First-principles data

Measurements on MgMoO4 (C2/m) find an optical gap of 4.97 eV (the energy at which the edge's Urbach tails converge, from 100 to 500 K, by optical absorption, on a single crystal). LDA predicts that β-magnesium molybdate [C2/m] has a computed widest gap near the Fermi level of 3.681 eV and a computed gap between filled and empty levels of 3.681 eV.
Experimentally, undoped ZnGeP2 (chalcopyrite, I-42d) has a band gap of 2.1 eV. HSE06 gives a lead-for-germanium substitution in chalcopyrite-type zinc germanium diphosphide (x_Pb = 25%) a computed widest gap near the Fermi level of 1.426 eV and a computed gap between filled and empty levels of 1.426 eV.
HSE06 predicts that a neutral vacancy on the sulfur sublattice in a sheet of Pt2STe3 (supercell of 36 atoms) (remark: doubtful) has a computed widest gap near the Fermi level of 0.271 eV and a computed gap between filled and empty levels of 0.271 eV.
HSE06 predicts that a silicon-for-gallium substitution in thallium gallium oxide TlGaO2 [C2/m] (1 of 6 replaced) has a computed widest gap near the Fermi level of 1.790 eV and a computed gap between filled and empty levels of 0.000 eV.
TASK predicts that a neutral Al-on-Sb antisite (next to 4 Al) in GaAl7As4Sb4 [R3] (32-atom cell) has a computed widest gap near the Fermi level of 0.373 eV and a computed gap between filled and empty levels of 0.000 eV.
HSE06 predicts that a neutral vacancy on the magnesium sublattice (site 1 of 2) in magnesium ruthenium iron oxide Mg2RuFeO6 [R3] (supercell of 40 atoms) (remark: doubtful) has a computed widest gap near the Fermi level of 1.104 eV, a computed gap between filled and empty levels of 0.490 eV, a net spin moment of the cell of 10 μB and a largest spin moment on one atom of 4.127 μB.
HISS gives MgSnSb2 [I-42d] a computed widest gap near the Fermi level of 1.395 eV and a computed gap between filled and empty levels of 1.395 eV.
DD-r²SCANH predicts that a neutral Ba vacancy (site 2 of 2) in Ba3Ti2SnO9 [P-3m1] (30-atom cell) (remark: doubtful: a hybrid seldom loses a moment, so this one has probably kept a false state from its start) has a computed widest gap near the Fermi level of 3.285 eV, a computed gap between filled and empty levels of 0.000 eV, a net spin moment of the cell of 0.000 μB and a largest spin moment on one atom of 0.010 μB.
HSE06 gives Al2AsSb [Pm] a computed widest gap near the Fermi level of 1.311 eV and a computed gap between filled and empty levels of 1.311 eV.
r²SCAN+D3(BJ) predicts that the cesium tin antimonide Cs2SnSb2 [C2/c] has a computed widest gap near the Fermi level of 0.910 eV and a computed gap between filled and empty levels of 0.910 eV.
HSE06 predicts that a neutral vacancy on the nitrogen sublattice (site 7 of 8) in indium gallium aluminum nitride InGa4Al3N8 [P3m1] (supercell of 48 atoms) has a computed widest gap near the Fermi level of 2.985 eV and a computed gap between filled and empty levels of 0.000 eV.
mBJ gives Ag substituting for Pt (site 1 of 2) in Ti3Pt2NiSi3 [P3m1] (1 in 8) a computed widest gap near the Fermi level of 0.855 eV and a computed gap between filled and empty levels of 0.000 eV.